| Compound | Symmetry | Case | Method | Remark | Result | expt. |
|---|---|---|---|---|---|---|
| ordered Ge1.75Si1.25C | No. 1 | - | GFN1-xTB (tight binding) | - | DOS within ~0.4 eV of EF 0.169 states/eV per atom | - |
| RuZn3 | - | thin (100)-oriented layer, slab thickness of about 7 Å | PBEsol | - | DOS within ~0.2 eV of EF 0.629 states/eV per atom | - |
| ordered In0.6Al0.4As0.8Sb0.2(100) | No. 44 | 8.5 Å thick layer | HLE16 | - | VBM depth below vacuum 6.14 eV | - |
| germanium(IV) sulfide | No. 122 | - | r2SCAN | - | lattice constant a 5.679 Å; cell length c 9.015 Å | a = 5.48, c = 9.14 Å (II) |
| kesterite CZGS | - | Mn_Cu (site 1 of 2), 1 out of 8 | PBEsol | doubtful | total spin magnetic moment of the cell 4.074 μ_B; largest single-site spin moment (m_max) 3.608 μ_B | - |
| Ti6Sn2O(111) | No. 225 | 4.8 Å thick layer | r2SCAN+D3(BJ) | - | work function 4.42 eV | - |
| Na3Sn2F6Cl | No. 167 | Pb_Sn, 1 out of 4 | TM | - | calculated maximum bandgap in the neighbourhood of the Fermi energy 3.039 eV; calculated E_gap (HOMO-LUMO) 3.039 eV | undoped Na3Sn2F6Cl (R-3c): band gap 3.88 eV (UV-vis-NIR diffuse reflectance) |
| BaZnOS | P3m1 | N substituting for O, 1 in 9 | r2SCAN | - | energy of substitution 5.44 eV | - |
| Y2ScGe2 | P4/mbm | (100) surface, 10.9 Å film | PBEsol | - | E_surf 1.62 J m-2 | - |
| InGa4PAs4 | Imm2 | (010) surface, 4.0 Å film | PBEsol+D3 | - | calculated band-gap energy 1.38 eV | - |
| La3AuAg3 | Imm2 | (100) surface, 9.3 Å film | optPBE-vdW | doubtful: it includes the strain energy of another functional's geometry | E_surf 0.92 J m-2 | - |
| Ir2PdZn4 | No. 139 | Pd_i^0, simulation box of 28 atoms | vdW-DF | - | DOS within ~0.4 eV of EF 0.263 states/eV per atom | - |
| CuSn2 | - | thin (001)-oriented layer, slab thickness of about 12 Å | HSE12 | - | work function 4.57 eV | - |
| ordered ZnS0.4Se0.2Te0.4 | No. 8 | - | PET-MAD-S 1.6 (machine-learned potential) | - | polycrystalline shear modulus in the Voigt-Reuss-Hill approximation 29.16 GPa; Young's modulus (Voigt–Reuss–Hill average) 75.03 GPa; νH 0.286; polycrystalline longitudinal elastic wave velocity vl 4.361 km s⁻¹; transverse elastic wave velocity in the polycrystal 2.386 km s⁻¹; elastic Debye temperature θD 276.5 K | - |
| ZnGa2S2Te2 | P1 | neutral S vacancy (site 2 of 2), 35-atom cell | r2SCAN | - | calculated maximum bandgap in the neighbourhood of the Fermi energy 1.607 eV; calculated E_gap (HOMO-LUMO) 1.607 eV | - |
| ordered Mg0.25Zn0.75O | No. 26 | N_O (site 1 of 4), 6.25% N substitution | LDA | - | total spin magnetic moment of the cell 1 μ_B; largest single-site spin moment (m_max) 0.700 μ_B | - |
| Ru3Co2RhAl6 | No. 65 | - | r2SCAN | - | D_calc 7.494 g/cm³; average nearest-neighbor distance 2.519 Å; lattice constant a 4.157 Å; cell length b 12.47 Å; cell length c 5.861 Å; avg. distance from Co to its 8 NNs 2.528 Å | - |
| TiVS3 | No. 11 | - | PBEsol | without LO-TO splitting | highest optical phonon frequency at Γ 441 cm-1 | - |
| PbCdSnTe3 | No. 44 | - | PET-OMAD-S (machine-learned potential) | - | V/N 30.4 Å3/atom | - |
| PtCoGe(11-20) | No. 156 | 8.1 Å thick layer | HSE06 | - | net magnetic moment μ 0.62 μB/atom | - |
| RuCo4Ni3 | No. 25 | - | PBEsol | - | V/N 10.8 Å3/atom | - |
| dipalladium silicide | No. 157 | - | r2SCAN+SOC | - | DOS within ~0.4 eV of EF 0.202 states/eV per atom | - |
| HBiSe2O6 | No. 36 | freestanding sheet, 2 layers thick | HSE06+D3(BJ) | - | calculated lowest direct band-gap energy E_dir 4.378 eV | - |
| PtPd4Cu4(001) | No. 139 | 5.6 Å thick layer | HSEsol | - | calculated band-gap energy 0.00 eV | - |
| Hf3ZrFe4 | P4/mmm | (110) surface, 8.8 Å film | r2SCAN | - | spin polarization near EF -41.72 %; largest single-site spin moment (m_max) 2.356 μ_B | - |
| Mg2Pt3Al | No. 65 | - | SevenNet-0 (machine-learned potential) | - | V/N 15.6 Å3/atom | - |
| Co2Pd2Ni5 | No. 12 | - | r2SCAN | - | avg. distance from Co to its 12 NNs 2.528 Å | - |
| ordered Sc0.5Al0.5N(001) | No. 129 | 8.4 Å thick layer | optB88-vdW | - | electron affinity (EA) 2.56 eV | - |
| BaPd2Ga | No. 166 | - | SevenNet-0 (machine-learned potential) | - | V/N 24.2 Å3/atom | - |
| Y5Au4Al(110) | No. 123 | 10.1 Å thick layer | r2SCAN | - | work function 3.41 eV | - |
| atokite (Pd3Sn) | - | Si_Sn, 1 out of 8 | MS1 | doubtful: it includes the strain energy of another functional's geometry | energy of substitution 0.72 eV | - |
| ordered PtSe1.5Te0.5 | No. 12 | freestanding sheet, 3 layers thick | HSE06 | doubtful: this k-mesh is coarse for a metal | VBM depth below vacuum 4.86 eV | - |